[PET-OMat-S (machine-learned potential)] CuAu-ordered Ga₂AsSb (space group P4̄m2), +1% biaxial strain parallel to (001): average volume per atom = 27.2 A^3/atom
[MACE-MPA-0+D3(BJ) (machine-learned potential)] Al₂CS (space group R3m), -2% biaxial strain parallel to (0001): average volume per atom = 14.7 A^3/atom
[PET-MAD-S 1.6 (machine-learned potential)] ScAlN₂ (space group P3m1): average volume per atom = 12.3 A^3/atom
[PET-OMat-S (machine-learned potential)] TaTiCo₆ (space group P4/mmm): average volume per atom = 11.7 A^3/atom
[MACE-MPA-0+D3(BJ) (machine-learned potential)] ScInGa₂O₆ (space group R3), +2% biaxial strain parallel to (0001): average volume per atom = 11.2 A^3/atom
[PET-MAD-S 1.6+D3(BJ) (machine-learned potential)] InGaSb2 (space group Cm), Cm order with 54% unlike pairs: average volume per atom = 31.4 A^3/atom
[PET-OMat-S (machine-learned potential)] Tl₂FeGeTe₄ (space group I4̄2m): average volume per atom = 32.3 A^3/atom
[SevenNet-0 (machine-learned potential)] Sn₂Ge₃Pb₃ (space group Pm): average volume per atom = 34.7 A^3/atom
[PET-OMat-S (machine-learned potential)] In₃AlPSb₃ (space group R3m): average volume per atom = 25.6 A^3/atom
[PET-MAD-S 1.6 (machine-learned potential)] MgZnO2 (space group R-3m): average volume per atom = 9.5 A^3/atom
[DFT (PBEsol)] CoNi₃Si₈ (space group Cmmm): average volume per atom = 12.8 A^3/atom
[PBE+D3] CaZn₂P₂ (space group P3̄m1), +1.5% biaxial strain parallel to (112̄0): average volume per atom = 19.2 A^3/atom [experimental value: unstrained CaZn2P2 (P-3m1): volume 19.31 Å³/atom (diffraction)]
[DFT (PBE)] TiZrC₂ (space group P4/mmm): average volume per atom = 11.7 A^3/atom
[DFT (r2SCAN)] layered LiMoO₂ (space group R3̄m): average volume per atom = 8.9 A^3/atom
[PBE+D3(BJ)] InGa3Se2S2 (space group P3m1), +3.6% biaxial strain in the (0001) plane: average volume per atom = 25.5 A^3/atom
[MACE-MPA-0+D3(BJ) (machine-learned potential)] Ge₃Si₃N₈ (space group C2), -1% biaxial strain parallel to (100): average volume per atom = 10.4 A^3/atom